Calculated properties

crystal  symmetry  case  method  volume [Å³ per atom]  lab value
InO$_{7}$ScZn$_{4}$  P6$_{3}$/mmc  -  r2SCAN  12.3  -
GeSi$_{3}$VW  Amm2  -  PBE  13.7  -
NaSr2OsS6  Fm-3m  at 1.5 GPa  PBEsol  21.5  -
BiLi$_{2}$NbSe$_{6}$  P4/m  -  CHGNet 0.3.0 (machine-learned potential)  27.1  -
rhombohedral In2GaAlP4  R3m  under 3 GPa  GFN1-xTB (tight binding)  23.0  -
cubic rubidium germanium iodide  -  -  r2SCAN  41.7  volume = 43.07 Å³/atom (diffraction)
Cd$_{2}$MgO$_{5}$Zn$_{2}$  C2/m  -  MACE-MPA-0 (machine-learned potential)  11.5  -
2H-silicon carbide  -  -  SCAN  10.4  volume = 10.34 Å³/atom (diffraction)